First-principles data

HSEsol predicts that AgAuNiSn in P3m1 (at 10 GPa) has a calculated band gap of 0.00 eV.
PBEsol gives Sb3Se3O in P63/m a V/N of 25.6 Å³/atom.
PET-OMAD-S (machine-learned potential) gives rhombohedral ordered In<sub>0.2</sub>Ga<sub>0.8</sub>P<sub>0.2</sub>As<sub>0.8</sub> in R3m an elastic constant C<sub>44</sub> of 28.80 GPa, a Poisson's ratio from the Hill-averaged bulk and shear moduli of 0.275, an empirically estimated Vickers hardness of 5.039 GPa, a polycrystalline longitudinal sound velocity of 4.556 km/s, a polycrystalline transverse sound velocity of 2.540 km/s and an elastic Debye temperature θ<sub>D</sub> of 295.0 K.
rev-vdW-DF2 predicts that ZrCoSi in Pnma (+2.4% biaxial strain in the (010) plane, other dimensions held) has a density of states within about 0.4 eV of the Fermi energy of 0.737 states/eV per atom.
HSE06 gives γ-Si<sub>3</sub>N<sub>4</sub> in Fd-3m (-1.5% biaxial strain in the (111) plane) a calculated E<sub>g</sub>^dir of 4.793 eV, a median energy of optical transitions of 12.50 eV, an energy relative to the unstrained structure of 10.72 meV per atom and a mean in-plane stress σ<sub>∥</sub> (positive = tensile) of -14.12 GPa. In experiments on unstrained Si3N4 (Fd-3m), the band gap is 5.05 eV.
PET-OMat-S (machine-learned potential) predicts that SnSc2Se4 in R-3m (remark: doubtful: it includes the strain energy of another functional's geometry) has a ΔH<sub>f</sub> of -1.27 eV per atom.
B1WC predicts that Ba3In2P4 in C2/c has a calculated band gap of 1.89 eV.
PBEsol gives rhombohedral SrPdCuZn in R3m an elastic Debye temperature θ<sub>D</sub> of 242.5 K.
PBEsol predicts that monoclinic Rh<sub>3</sub>Ru<sub>5</sub> in P2/m (at 6 GPa) has a V/N of 13.2 Å³/atom.
LDA gives tetragonal Ta<sub>2</sub>Cu<sub>3</sub> in I4/mmm a density of states within about 0.2 eV of the Fermi energy of 0.827 states/eV per atom.
r²SCAN gives rhombohedral HfNb<sub>4</sub>CN<sub>4</sub> in R3m a V/N of 11.0 Å³/atom.
HSE06+D3 predicts that triclinic C<sub>10</sub>H<sub>10</sub>Cl<sub>2</sub>HgN<sub>6</sub>O<sub>2</sub> in P-1 has an a-axis lattice constant of 3.869 Å, a b of 6.297 Å, a lattice constant c of 14.83 Å, a theoretical density of 2.447 g/cm³, an avg. NN distance r<sub>NN</sub> of 1.264 Å and a distance from nitrogen to the closest atom in its first coordination shell of 1.008 Å. When it is measured, a = 3.845, b = 6.417, c = 14.854 Å (single crystal, 298 K, single-crystal X-ray diffraction, on the paper's own axes).
PBEsol gives BiSF in P4/nmm (on the lattice of YSF) an elastic constant C<sub>33</sub> of 243.3 GPa, an elastic constant C<sub>44</sub> of 46.72 GPa, a Poisson's ratio from the Hill-averaged bulk and shear moduli of 0.338, a polycrystalline longitudinal sound velocity of 5.164 km/s, a polycrystalline transverse sound velocity of 2.555 km/s and an elastic Debye temperature θ<sub>D</sub> of 340.6 K.
r²SCAN+D3(BJ) gives trigonal ordered Ga<sub>0.5</sub>Al<sub>0.5</sub>Te<sub>0.375</sub>Se<sub>0.125</sub>S<sub>0.5</sub> in P3m1 (-4.5% uniaxial strain along [11-20]) an average electron effective mass of 0.52 mₑ.
SevenNet-l3i5 (machine-learned potential) gives tetragonal W<sub>2</sub>NbGe<sub>2</sub> in P4/mbm a ΔH<sub>f</sub> of 0.00 eV per atom.
HSE06 predicts that trigonal NbSnPtS<sub>6</sub> in P3m1 (remark: doubtful: it includes the strain energy of another functional's geometry) has a ΔH<sub>f</sub> of -0.61 eV per atom.
TPSS predicts that orthorhombic Ba<sub>2</sub>RhPdSn<sub>4</sub> in Amm2 (+3% biaxial strain in the (100) plane) (remark: doubtful: the k-mesh, or the interpolation on it, may be too coarse) has a density of states within about 0.2 eV of the Fermi energy of 0.477 states/eV per atom.
PBEsol predicts that monoclinic BeAs<sub>2</sub> in C2/c (at 8 GPa) (remark: doubtful: the gap is so narrow that the bands may be inverted) has an average electron effective mass of 0.36 mₑ.
r²SCAN predicts that orthorhombic IrGa<sub>2</sub>O<sub>6</sub> in Pnnm has an a-axis lattice constant of 4.501 Å, a b of 5.165 Å, a lattice constant c of 8.357 Å, a theoretical density of 7.311 g/cm³, an avg. NN distance r<sub>NN</sub> of 1.933 Å and a distance from iridium to the closest atom in its first coordination shell of 1.925 Å.
HSE06+D3 gives C2H6Se6 in P21/c an a-axis lattice constant of 9.314 Å, a b of 4.342 Å, a lattice constant c of 15.42 Å, a theoretical density of 2.902 g/cm³, an avg. NN distance r<sub>NN</sub> of 1.517 Å and a conventional unit-cell parameter β of 112.4 °.
HSE06 predicts that rhombohedral Hg<sub>2</sub>Zn<sub>5</sub>S<sub>5</sub>Se<sub>2</sub> in R3m (+1.6% biaxial strain in the (0001) plane) has a V/N of 23.0 Å³/atom.
GW (G₀W₀@HSE06) gives epsilon-InSe (+3.6% uniaxial strain along [11-20], other dimensions held) a calculated band gap of 1.26 eV. Experiment gives unstrained InSe (P-6m2) a band gap of 1.31 eV (4 K, near-band-edge photoluminescence peak).
r²SCAN gives monoclinic Sc<sub>2</sub>O<sub>3</sub> in C2/m a calculated E<sub>g</sub>^dir of 4.471 eV. Experimentally, Sc2O3 (cubic, Ia-3) has a band gap of 6.0 eV.
PBEsol gives double perovskite Cs2CuBiCl6 in Fm-3m (remark: doubtful) a V/N of 27.9 Å³/atom.